Simulation summary

When PCl5 (P21/c) is calculated with PBE+D3(BJ) (remark: without LO-TO splitting), the highest-frequency Γ mode without LO–TO splitting is 565 cm^-1. We ran PBEsol on GaN (P63/mmc) (remark: without LO-TO splitting) and found that its highest-frequency Γ mode without LO–TO splitting is 599 cm^-1. Experimentally, GaN (F-43m) has a highest zone-centre phonon of 552 cm⁻¹. When Ba2SnTiO6 (I4/mmm) (on the lattice of Pb2SnTiO6) is calculated with PBEsol (remark: without LO-TO splitting), the highest-frequency Γ mode without LO–TO splitting is 785 cm^-1. When bromellite (BeO) is calculated with MACE-MPA-0 (machine-learned potential) (remark: without LO-TO splitting), the highest-frequency Γ mode without LO–TO splitting is 853 cm^-1. As measured, it has a highest zone-centre phonon of 1097 cm⁻¹ (bromellite, Raman). We ran SevenNet-0 (machine-learned potential) on In8Te3Se2S3 (P4mm) (remark: without LO-TO splitting) and found that its highest-frequency Γ mode without LO–TO splitting is 162 cm^-1. When WMoS2Se2 (P3m1) (-1.5% biaxial strain in the (0001) plane) is calculated with PBE+D3(BJ) (remark: without LO-TO splitting), the highest-frequency Γ mode without LO–TO splitting is 443 cm^-1. We ran PBEsol on CuAu-ordered GaAlN2 (P-4m2) (+4.5% shear strain between [110] and [001]) (remark: without LO-TO splitting) and found that its highest-frequency Γ mode without LO–TO splitting is 697 cm^-1. We ran Stillinger-Weber (force field) on Hg2SSe (P-4m2) (+1% biaxial strain in the (001) plane) (remark: without LO-TO splitting) and found that its highest-frequency Γ mode without LO–TO splitting is 336 cm^-1. When Si2GeP4 (P21/m) is calculated with MACE-MPA-0 (machine-learned potential) (remark: without LO-TO splitting), the highest-frequency Γ mode without LO–TO splitting is 495 cm^-1. We ran PET-MAD-S 1.6+D3(BJ) (machine-learned potential) on LiLuO2 (R-3m) (remark: without LO-TO splitting) and found that its highest-frequency Γ mode without LO–TO splitting is 511 cm^-1. When In3P2As (Imm2) is calculated with PET-OMAD-S+D3(BJ) (machine-learned potential) (remark: without LO-TO splitting), the highest-frequency Γ mode without LO–TO splitting is 339 cm^-1. We ran SevenNet-l3i5 (machine-learned potential) on Fe3CoB4 (Pm) (remark: without LO-TO splitting) and found that its highest-frequency Γ mode without LO–TO splitting is 628 cm^-1. When a freestanding sheet of Ge2SSe is calculated with PET-OMat-S (machine-learned potential) (remark: without LO-TO splitting), the highest-frequency Γ mode without LO–TO splitting is 299 cm^-1. When NbP (I41md) is calculated with PBE (remark: without LO-TO splitting), the highest-frequency Γ mode without LO–TO splitting is 381 cm^-1. Experiment gives it a highest zone-centre phonon of 391 cm⁻¹ (single crystal, Raman at room temperature). We ran PBEsol on BiPS4 (I-4) (remark: without LO-TO splitting) and found that its highest-frequency Γ mode without LO–TO splitting is 526 cm^-1. We ran PBE on TiGe (P63/mmc) (remark: without LO-TO splitting) and found that its highest-frequency Γ mode without LO–TO splitting is 315 cm^-1. When ZrNb2CrN4 (Cm) is calculated with MACE-MPA-0 (machine-learned potential) (remark: without LO-TO splitting), the highest-frequency Γ mode without LO–TO splitting is 495 cm^-1. We ran PET-OMat-S (machine-learned potential) on Au5Ag6In3 (P3m1) (remark: without LO-TO splitting) and found that its highest-frequency Γ mode without LO–TO splitting is 153 cm^-1. When InTe (I4/mcm) is calculated with PBE (remark: without LO-TO splitting), the highest-frequency Γ mode without LO–TO splitting is 176 cm^-1. We ran r2SCAN on HfTiO4 (Pmc21) (+1.5% biaxial strain in the (100) plane, other dimensions held) (remark: without LO-TO splitting) and found that its highest-frequency Γ mode without LO–TO splitting is 958 cm^-1. We ran PET-MAD-S 1.6 (machine-learned potential) on Lu2ScCd9 (P-3m1) (remark: without LO-TO splitting) and found that its highest-frequency Γ mode without LO–TO splitting is 175 cm^-1. We ran PET-MAD-S 1.6+D3(BJ) (machine-learned potential) on Ca2H2ClBr (P4mm) (remark: without LO-TO splitting) and found that its highest-frequency Γ mode without LO–TO splitting is 1039 cm^-1. We ran PET-OMat-S (machine-learned potential) on TiBrCl (P4/nmm) (remark: without LO-TO splitting) and found that its highest-frequency Γ mode without LO–TO splitting is 221 cm^-1. When Ta3V3Sb2 (Pmm2) is calculated with PET-OMat-S (machine-learned potential) (remark: without LO-TO splitting), the highest-frequency Γ mode without LO–TO splitting is 250 cm^-1. When HfZr2TiSi4 (Pmm2) is calculated with MACE-MPA-0 (machine-learned potential) (remark: without LO-TO splitting), the highest-frequency Γ mode without LO–TO splitting is 354 cm^-1. When MgLi2 (Fd-3m) (+1% biaxial strain in the (001) plane) is calculated with PBEsol (remark: without LO-TO splitting), the highest-frequency Γ mode without LO–TO splitting is 489 cm^-1. We ran PET-OMAD-S (machine-learned potential) on Al2AsP (Imm2) (remark: without LO-TO splitting) and found that its highest-frequency Γ mode without LO–TO splitting is 283 cm^-1. When Ge3Si (P-4m2) (+4.5% shear strain between [100] and [001]) is calculated with PBE (remark: without LO-TO splitting), the highest-frequency Γ mode without LO–TO splitting is 386 cm^-1. We ran PBE on Ag2Se (I4/mmm) (+1% biaxial strain in the (001) plane) (remark: without LO-TO splitting) and found that its highest-frequency Γ mode without LO–TO splitting is 74 cm^-1. When Li2CoCl4 (Cmmm) (+1.6% uniaxial strain along [100]) is calculated with PBEsol (remark: without LO-TO splitting), the highest-frequency Γ mode without LO–TO splitting is 335 cm^-1. We ran PET-OMAD-S (machine-learned potential) on CsCl-type LiAu (Pm-3m) (remark: without LO-TO splitting) and found that its highest-frequency Γ mode without LO–TO splitting is 355 cm^-1. When a freestanding sheet of ZrSSe (+3% biaxial strain in its plane) is calculated with PBEsol (remark: without LO-TO splitting), the highest-frequency Γ mode without LO–TO splitting is 299 cm^-1.